Computed values

| Crystal | Space group | System | Functional | Volume [Å³/atom] | expt. |
|---|---|---|---|---|---|
| Zr3Ni4Zn2 | C2/m | - | HSE06 | 15.3 | - |
| hexagonal CoN | P6<sub>3</sub>mc | - | MACE-MPA-0 (machine-learned potential) | 9.6 | - |
| In2AgAu3Sn3 | P3m1 | - | OFR2 | 23.1 | - |
| monoclinic Ge<sub>7</sub>SiSn<sub>2</sub> | Cm | - | r2SCAN | 24.7 | - |
| Cu2PbSnSeTe3 | Ama2 | - | PET-OMat-S (machine-learned potential) | 31.7 | - |
| BaSrCuAsO | Pm | Pm order with 57% unlike pairs | SevenNet-0+D3(BJ) (machine-learned potential) | 22.3 | - |
| Sr2FeTaO6 | P4/mmm | - | MACE-MPA-0 (machine-learned potential) | 13.1 | Sr2FeTaO6 (P21/c): volume 12.57 Å³/atom (diffraction) |
| tetragonal CrPt<sub>2</sub>Zn | P4/mmm | - | BEEF-vdW | 14.7 | - |
| B4PAsBiSb | Pm | - | PET-MAD-S 1.6 (machine-learned potential) | 15.9 | - |
| tetragonal GeHfY | P4/nmm | - | GAM | 23.1 | - |
| orthorhombic ClGeH<sub>2</sub>I | Pna2<sub>1</sub> | - | HSE06+D3 | 26.4 | - |
| tetragonal Co<sub>2</sub>CuPd<sub>2</sub> | I4mm | - | EAM (force field) | 12.9 | - |